Measurements on AlTi3 (P63/mmc) find a Debye temperature of 495 K (polycrystal, calorimetric, specific heat). According to PET-OMAD-S (machine-learned potential), L12 AlTi3 has a S-wave velocity of the polycrystalline material of 3.194 km/s and a Debye temperature from elastic constants of 421.2 K.
According to DFT (PBEsol), the Au-Ag-Pd compound AuAg2Pd (space group P-6m2) has an arithmetic mean of the Voigt and Reuss shear moduli of 42.04 GPa, an E_VRH of 115.5 GPa, an elastic stiffness constant C11 of 210.7 GPa, an elastic stiffness constant C12 of 133.8 GPa, an elastic stiffness constant C13 of 107.9 GPa and an elastic stiffness constant C33 of 243.7 GPa.
According to DFT (r2SCAN), 211 MAX phase AlCNb2 has a V/N of 15 Å³ per atom.
When BrCu (F-43m) is measured, the volume is 23.03 Å³/atom (diffraction). At the DFT (PBEsol) level, gamma-BrCu shows a V/N of 22 Å³ per atom.